{"formula": "GaN8Sc6Y", "sg": "C2/m", "xc": "PW91", "theoretical bandgap energy [eV]": 0.34}
{"formula": "w-BN", "xc": "PBE+D3(BJ)", "theoretical bandgap energy [eV]": 5.18, "measured": "BN (hexagonal, P63/mmc): band gap = 6.4 eV (approximate)"}
{"formula": "α-Ga", "case": "ε_[010] = +0.8%, uniaxial", "xc": "MACE-MPA-0 (machine-learned potential)", "strain energy per atom [meV per atom]": 0.185, "uniaxial stress (tension positive) [GPa]": 0.381}
{"formula": "Co6NbTa", "sg": "P4/mmm", "xc": "DFT-PBEsol", "density of states within about 0.2 eV of the Fermi energy [states/eV per atom]": 0.987, "G_VRH [GPa]": 146.5, "polycrystalline Young's modulus (Hill) [GPa]": 371.9, "elastic stiffness coefficient c11 [GPa]": 406.9, "elastic stiffness coefficient c12 [GPa]": 199.3, "elastic stiffness coefficient c13 [GPa]": 199.1}
{"formula": "fct FePt", "case": "-1.6% biaxial strain parallel to (001)", "xc": "DFT (LDA)", "density of states within about 0.2 eV of the Fermi energy [states/eV per atom]": 0.694, "avg. Fermi velocity vF [10⁵ m/s]": 4.723, "spin polarisation in the vicinity of the Fermi level [%]": -30.30, "maximum spin magnetic moment on a single atom [μB]": 2.812, "measured": "FePt (P4/mmm): ordered moment = 2.8 μB (for Fe, by neutron diffraction, on a bulk sample)"}
{"formula": "Mo2S2SeTe", "sg": "P3m1", "xc": "PBE0", "theoretical lowest direct band-gap energy E_dir [eV]": 2.281}
{"formula": "Co2RuSi6", "sg": "P-3m1", "xc": "PET-OMat-S (machine-learned potential)", "remark": "without LO-TO splitting", "top zone-centre optical mode [1/cm]": 356}
{"formula": "As3Mg6P", "sg": "R-3m", "xc": "DFT-r2SCAN", "formation energy per atom [eV atom⁻¹]": -0.62}
{"formula": "Co2FeMnNi4", "sg": "Pmm2", "case": "ε_[001] = +3.6%, uniaxial", "xc": "DFT-PBEsol", "magnetic moment per atom [Bohr magnetons per atom]": 1.39}
{"formula": "Cl3CsPb", "sg": "Pm-3m", "case": "in the CsPbBr3 lattice", "xc": "DFT-PBE", "average nearest-neighbor distance ⟨dNN⟩ [Å]": 3.254, "average distance from the Cl site to its 2 nearest neighbors [Å]": 3.005}
{"formula": "Au2CuIn", "sg": "Pmmm", "xc": "DFT-PBEsol", "theoretical density [g/cm3]": 14.39, "average nearest-neighbor distance ⟨dNN⟩ [Å]": 2.833, "a-axis lattice constant [Å]": 3.952, "average distance from the Cu site to its 12 nearest neighbors [Å]": 2.859}
{"formula": "B2NSb", "sg": "P-6m2", "xc": "DFT (LDA)", "min. optical phonon freq. at Γ (imag. as negative) [1/cm]": -299.7}
{"formula": "C3GeSn", "sg": "R3m", "xc": "DFT-r2SCAN", "atomic volume [Å3/atom]": 12.6}
{"formula": "O3SnSr", "sg": "P4/mbm", "case": "-0.75% biaxial strain parallel to (001)", "xc": "MACE-MPA-0+D3(BJ) (machine-learned potential)", "strain energy per atom [meV per atom]": 1.278, "half-trace of the in-plane stress tensor (compression negative) [GPa]": -2.065}
{"formula": "AsB4P2Sb", "sg": "Cm", "xc": "PET-MAD-S 1.6 (machine-learned potential)", "bulk elastic modulus [GPa]": 141}
{"formula": "Ge3N8Si3", "sg": "P-6", "case": "at 20 GPa", "xc": "DFT-PBE", "volume change [%]": -8.520}
{"formula": "I6Na2PbSn", "sg": "P4/mmm", "xc": "DFT-PBE", "electron effective mass m* [mₑ]": 0.10}
{"formula": "CO8Si2Sn", "sg": "C2", "case": "+1.5% biaxial strain parallel to (010)", "xc": "DFT-PBE", "strain energy per atom [meV per atom]": 1.015, "half-trace of the in-plane stress tensor (compression negative) [GPa]": 1.168}
{"formula": "BaNiO3-type BaS3Ti", "case": "ε_[1-100] = -0.5%, uniaxial", "xc": "SevenNet-0+D3(BJ) (machine-learned potential)", "strain energy per atom [meV per atom]": 0.107, "uniaxial stress (tension positive) [GPa]": -0.311}
{"formula": "N3NbTa2", "sg": "P3", "xc": "RPBE", "remark": "doubtful: it includes the strain energy of another functional's geometry", "formation energy per atom [eV atom⁻¹]": -1.19}
{"formula": "SrNi2Ag6In3", "sg": "P6/mmm", "xc": "DFT-PBE", "magnetic moment per atom [Bohr magnetons per atom]": 0.00}
{"formula": "InN5Sc4", "sg": "R-3m", "case": "(0001) plane strained biaxially by +2%, remaining dimensions unchanged", "xc": "DFT (LDA)", "remark": "doubtful", "strain energy per atom [meV per atom]": 14.39}
{"formula": "AsCrO4", "sg": "Cmcm", "xc": "SevenNet-0 (machine-learned potential)", "remark": "not the ground state", "atomic volume [Å3/atom]": 11.9}
{"formula": "AuBiIn2", "sg": "F-43m", "xc": "PET-OMat-S (machine-learned potential)", "remark": "without LO-TO splitting", "top zone-centre optical mode [1/cm]": 84}